Crystal, Space group, System, Method, Remark, Result, observed
H in W–20 ppm Ru at 300 °C, -, -, PBE with harmonic solubility and trapping, -, common logarithm of the apparent Sieverts' law solubility coefficient in mol/(m³ √Pa) -9.06, -
tetragonal BrCl2K3, I4/mmm, -, r2SCAN+rVV10, -, STH binding energy 0.70 eV; self-trapped hole level depth 2.29 eV; hole polaron hopping barrier 0.22 eV, -
SrMg2N2, P-3m1, -, HSE, -, calculated lowest direct bandgap 2.91 eV, -
rhombohedral CaH5La, R3m, -, r²SCAN, -, magnetization M 0.00 μB/atom, -
PbSb2O6-type CaSb2O6, P-31m, -, HSE, -, calculated lowest direct bandgap 5.10 eV, -
NiGeTe, P21/c, -, r²SCAN, -, magnetization M 0.00 μB/atom, -
CsLiIr4B4, P4/mmm, "(001) surface, another cut", GGA-PBE, -, surface energy σ 0.61 J m-2, -
cubic triuranium silicide(111) slab, -, -, GGA-PBE, -, work function φ 3.39 eV, -
X2-thulium oxyorthosilicate, -, -, r²SCAN, -, formation energy from the elements -3.73 eV/atom, -
monoclinic F6KRb2Y, -, -, r²SCAN, -, ρ_calc 3.47 g cm⁻³; signed distance to the hull of all other phases (positive above) 5 meV atom⁻¹; energy of cohesion 4.75 eV/atom, -
NdPO4, I41/amd, -, "the Hubbard-I limit (on PBEsol, with multiplets scaled to measurement)", -, valence of the f ion in the Hubbard-I limit 3; valence-band-to-f charge-transfer energy in the Hubbard-I approximation 5.6 eV, -
orthorhombic BePtSi, Pnma, -, r²SCAN, -, ρ_calc 10.21 g cm⁻³; energy of cohesion 5.08 eV/atom; density of states at the Fermi energy 0.236 per eV per atom, -
hcp silver(20-21) slab, -, -, r²SCAN, -, work function φ 4.27 eV, Ag (Fm-3m): work function 4.7 eV (mean of literature values)
cubic BrSSc(100) slab, F-43m, -, the study of adsorption in HSE06 (starting from r2SCAN's structures), -, E_ads of CO (HSE06) -0.41 eV, -
tetragonal O4Sn2Th, I4/mmm, -, r2SCAN+rVV10, -, formation energy from the elements -2.58 eV/atom, -
Si(111) terminated with 2/3 F and 1/3 CN, -, -, LDA, counted from the hydrogen-terminated face, surface stress change Δτ -0.311 N/m, -